Crystal	Symmetry	System	Method	Remark	Result	lab value
Li4Sr3Si2N6	C2/m	-	r²SCAN	-	a-axis length 6.117 Å; unit-cell parameter b 9.649 Å; c 6.193 Å	a = 6.127 Å (single crystal, 200 K, single-crystal X-ray diffraction, on the paper's own axes)
RuRh2Pt(100) surface	I4/mmm	d_slab = 9.5 Å	r²SCAN+SOC	doubtful: it includes the strain energy of another functional's geometry	surface energy σ 2.72 J/m^2	-
Sc2PBi	R-3m	neutral V_P, supercell size: 28 atoms, reference: pure elements	HSE	doubtful: it includes the strain energy of another functional's geometry	formation energy 4.08 eV	-
EuGa4(100) surface	I4/mmm	d_slab = 8.6 Å	HISS	-	theoretical electronic band gap 0.00 eV	-
Ti6TaMoCu4	I4/mmm	-	GGA-PBEsol	-	volume 14.7 Å3/atom	-
Ta3Al2C	P4132	(001) surface, 3.5 Å film	LDA	doubtful: it includes the strain energy of another functional's geometry	surface energy σ 3.31 J/m^2	-
Na5Cl4Br	C2/m	(010) surface, 4.0 Å film	GGA-PBEsol	-	E_vac − E_CBM 2.01 eV	-
AgInHfS3(010) surface	Cmcm	d_slab = 7.5 Å	PET-OMat-S (machine-learned potential)	-	surface energy σ 0.17 J/m^2	-
TiPt4S3Se7	P3m1	-	rev-vdW-DF2	doubtful: the average over energy may be far from the value at the Fermi level itself, and can even change the other way	DOS near EF (about ±0.4 eV) 0.243 states/eV per atom	-
La2Ni3MnGe4	P-4m2	In_Ge (site 1 of 3), 1 of 16 replaced	r²SCAN+rVV10	-	substitution energy E_sub 0.80 eV	-
NbRhAl2	P4/mmm	-	r²SCAN	-	DOS near EF (about ±0.2 eV) 0.358 states/eV per atom; ⟨vF⟩ 5.182 10⁵ m/s	-
cassiterite (SnO2)	-	Zn_Sn, 1 of 8 replaced	r²SCAN	-	substitution energy E_sub 5.18 eV	-